{"formula": "Hg2SSe", "sg": "I41/amd", "case": "at 2 GPa", "xc": "PBEsol+D3(BJ)", "density of states within about 0.2 eV of the Fermi level [states/eV per atom]": 0.485}
{"formula": "GeSbTe3", "sg": "P21/m", "case": "pressure: 1 GPa", "xc": "DFT (LDA)", "remark": "doubtful", "density of states within about 0.2 eV of the Fermi level [states/eV per atom]": 0.561}
{"formula": "D019 Ti3In", "sg": "P63/mmc", "xc": "HSE03", "density of states within about 0.2 eV of the Fermi level [states/eV per atom]": 0.611}
{"formula": "CoWP2", "sg": "P63/mmc", "xc": "SOGGA", "density of states within about 0.2 eV of the Fermi level [states/eV per atom]": 0.463}
{"formula": "Au6LiAg", "sg": "Cmmm", "case": "uniaxial strain ∥ [010]: +1.5%", "xc": "PBEsol+D3(BJ)", "density of states within about 0.2 eV of the Fermi level [states/eV per atom]": 0.274}
{"formula": "NiAu2Si", "sg": "I-4m2", "xc": "DFT-r2SCAN", "density of states within about 0.2 eV of the Fermi level [states/eV per atom]": 0.494, "mean Fermi velocity [10⁵ m/s]": 4.450}
{"formula": "PdNiGe", "sg": "P4/nmm", "case": "uniaxial ε_[001] = +1%, ε⊥ = 0", "xc": "DFT-PBEsol", "density of states within about 0.2 eV of the Fermi level [states/eV per atom]": 0.175, "Drude plasma energy (mean over directions) [eV]": 3.268, "Drude plasma energy (in the basal plane) [eV]": 3.309, "Drude plasma energy (along c) [eV]": 3.184, "resistivity times mean free path, ρλ (mean over directions) [10⁻¹⁶ Ω m²]": 28.43, "resistivity times mean free path, ρλ (in the basal plane) [10⁻¹⁶ Ω m²]": 26.73}
{"formula": "Zr2AlC", "sg": "R3m", "xc": "OFR2", "density of states within about 0.2 eV of the Fermi level [states/eV per atom]": 0.341, "mean Fermi velocity [10⁵ m/s]": 4.753}
{"formula": "Co2PdPt5", "sg": "I4/mmm", "case": "+2.4% uniaxial strain along [001], other dimensions held", "xc": "LDA (VWN)", "density of states within about 0.2 eV of the Fermi level [states/eV per atom]": 1.548, "spin polarisation near the Fermi level [%]": -48.31, "largest spin moment on one atom [μB]": 1.973}
{"formula": "LaNiSi2", "sg": "R-3m", "xc": "r2SCAN+rVV10", "density of states within about 0.2 eV of the Fermi level [states/eV per atom]": 0.370, "mean Fermi velocity [10⁵ m/s]": 5.577, "Drude plasma energy (mean over directions) [eV]": 4.292, "Drude plasma energy (in the basal plane) [eV]": 4.518, "Drude plasma energy (along c) [eV]": 3.800, "resistivity times mean free path, ρλ (mean over directions) [10⁻¹⁶ Ω m²]": 15.98}
{"formula": "NbAgCo3Ni", "sg": "R3m", "case": "+0.75% (0001) biaxial strain", "xc": "vdW-DF-cx", "density of states within about 0.2 eV of the Fermi level [states/eV per atom]": 1.098, "spin polarisation near the Fermi level [%]": -47.14, "largest spin moment on one atom [μB]": 1.003}
{"formula": "TiHf3B4", "sg": "Pmm2", "xc": "DFT-PBEsol", "density of states within about 0.2 eV of the Fermi level [states/eV per atom]": 0.600, "shear modulus (Hill average) [GPa]": 164.3, "Young's modulus (Hill average) [GPa]": 387.8, "Poisson's ratio (Hill average)": 0.180, "longitudinal speed of sound in a polycrystal [km/s]": 6.266, "transverse speed of sound in a polycrystal [km/s]": 3.915}
{"formula": "LaAgCuAl3", "sg": "P-6m2", "case": "lattice fixed to that of LaAgCuZn3", "xc": "DFT-HSE06", "density of states within about 0.2 eV of the Fermi level [states/eV per atom]": 0.230}
{"formula": "Cu3Ni", "sg": "I4/mmm", "case": "lattice fixed to that of Cu3Al", "xc": "DFT (LDA)", "density of states within about 0.2 eV of the Fermi level [states/eV per atom]": 0.501, "mean Fermi velocity [10⁵ m/s]": 5.137, "largest spin moment on one atom [μB]": 0.000}
{"formula": "Nb4SiC2Sb", "sg": "P-6m2", "xc": "DFT-PBEsol", "density of states within about 0.2 eV of the Fermi level [states/eV per atom]": 0.513, "shear modulus (Hill average) [GPa]": 93.16, "Young's modulus (Hill average) [GPa]": 242.5, "elastic constant C11 [GPa]": 292.3, "elastic constant C12 [GPa]": 134.4, "elastic constant C13 [GPa]": 171.1}
{"formula": "Zr6PtSi2", "sg": "P-62m", "xc": "mBEEF", "density of states within about 0.2 eV of the Fermi level [states/eV per atom]": 0.991}
{"formula": "Cr2Pt", "sg": "Fd-3m", "xc": "DFT (LDA)", "density of states within about 0.2 eV of the Fermi level [states/eV per atom]": 1.073, "shear modulus (Hill average) [GPa]": 92.55, "Young's modulus (Hill average) [GPa]": 252.0, "elastic constant C11 [GPa]": 451.1, "elastic constant C12 [GPa]": 229.9, "elastic constant C44 [GPa]": 82.15}
{"formula": "AgAs3", "sg": "R-3m", "xc": "OFR2", "density of states within about 0.2 eV of the Fermi level [states/eV per atom]": 0.475, "mean Fermi velocity [10⁵ m/s]": 8.976}
{"formula": "LuCoPO", "sg": "P4/nmm", "case": "+1.5% (001) biaxial strain", "xc": "DFT-r2SCAN", "density of states within about 0.2 eV of the Fermi level [states/eV per atom]": 0.211, "spin polarisation near the Fermi level [%]": 30.43, "largest spin moment on one atom [μB]": 0.584, "energy relative to the unstrained cell [meV/atom]": 4.995, "mean in-plane stress, positive in tension [GPa]": 3.823}
{"formula": "VWGe4", "sg": "C2/m", "xc": "DFT-PBEsol", "density of states within about 0.2 eV of the Fermi level [states/eV per atom]": 0.377, "shear modulus (Hill average) [GPa]": 134.1, "Young's modulus (Hill average) [GPa]": 318.2, "Poisson's ratio (Hill average)": 0.187, "longitudinal speed of sound in a polycrystal [km/s]": 5.910, "transverse speed of sound in a polycrystal [km/s]": 3.668}
{"formula": "PdCoO2 delafossite", "case": "sheared by +3.6% between the [11-20] and [1-100] axes", "experiment": "unstrained PdCoO2 (R-3m): plasma energy 4.09 eV (single crystal, in the basal plane, Drude fit to the optical conductivity)", "xc": "DFT-r2SCAN", "density of states within about 0.2 eV of the Fermi level [states/eV per atom]": 0.128, "Drude plasma energy (mean over directions) [eV]": 3.769, "resistivity times mean free path, ρλ (mean over directions) [10⁻¹⁶ Ω m²]": 23.26, "energy relative to the unstrained cell [meV/atom]": 3.962, "shear stress [GPa]": 3.634}
{"formula": "SrIrNiP2", "sg": "I-4m2", "case": "lattice fixed to that of CaIrNiP2", "xc": "DFT-PBEsol", "density of states within about 0.2 eV of the Fermi level [states/eV per atom]": 0.650, "Drude plasma energy (mean over directions) [eV]": 3.368, "Drude plasma energy (in the basal plane) [eV]": 2.862, "Drude plasma energy (along c) [eV]": 4.199, "resistivity times mean free path, ρλ (mean over directions) [10⁻¹⁶ Ω m²]": 16.13, "resistivity times mean free path, ρλ (in the basal plane) [10⁻¹⁶ Ω m²]": 19.75}
{"formula": "TiTaAl2", "sg": "P2/m", "xc": "HISS", "density of states within about 0.2 eV of the Fermi level [states/eV per atom]": 0.476, "mean Fermi velocity [10⁵ m/s]": 3.626}
{"formula": "NiAg3In2", "sg": "Pm", "case": "lattice fixed to that of AuAg3In2", "xc": "DFT-HSE06", "density of states within about 0.2 eV of the Fermi level [states/eV per atom]": 0.293}
{"formula": "CrNi5", "sg": "Cmmm", "xc": "DFT-HSE06", "density of states within about 0.2 eV of the Fermi level [states/eV per atom]": 0.319, "spin polarisation near the Fermi level [%]": -37.39, "largest spin moment on one atom [μB]": 3.309}
{"formula": "CaYPt2", "sg": "Amm2", "xc": "DFT-HSE06", "density of states within about 0.2 eV of the Fermi level [states/eV per atom]": 0.371, "mean Fermi velocity [10⁵ m/s]": 5.849}
{"formula": "Ba3RhO6", "sg": "C2/m", "xc": "optB86b-vdW", "remark": "not the ground state", "density of states within about 0.2 eV of the Fermi level [states/eV per atom]": 0.360, "spin polarisation near the Fermi level [%]": 37.54, "largest spin moment on one atom [μB]": 1.416}
{"formula": "VMnGa", "sg": "I4mm", "case": "uniaxial strain ∥ [001]: -0.75%", "xc": "DFT-HSE06", "density of states within about 0.2 eV of the Fermi level [states/eV per atom]": 0.560, "mean Fermi velocity [10⁵ m/s]": 4.198, "energy relative to the unstrained cell [meV/atom]": 0.426, "uniaxial stress, positive in tension [GPa]": -1.555}
{"formula": "Sr2AuGe", "sg": "Amm2", "case": "lattice fixed to that of Sr2IrGe", "xc": "OFR2", "density of states within about 0.2 eV of the Fermi level [states/eV per atom]": 0.683, "mean Fermi velocity [10⁵ m/s]": 3.523}
{"formula": "Zr4InB2S", "sg": "P-6m2", "xc": "DFT-PBEsol", "density of states within about 0.2 eV of the Fermi level [states/eV per atom]": 0.494, "shear modulus (Hill average) [GPa]": 76.51, "Young's modulus (Hill average) [GPa]": 189.9, "elastic constant C11 [GPa]": 228.3, "elastic constant C12 [GPa]": 78.52, "elastic constant C13 [GPa]": 67.61}
{"formula": "LaIr2", "sg": "Fd-3m", "xc": "rMS-RPBEl", "density of states within about 0.2 eV of the Fermi level [states/eV per atom]": 0.612}
{"formula": "WRu5Si4", "sg": "P4/mmm", "xc": "DFT-PBEsol", "remark": "doubtful", "density of states within about 0.2 eV of the Fermi level [states/eV per atom]": 0.256}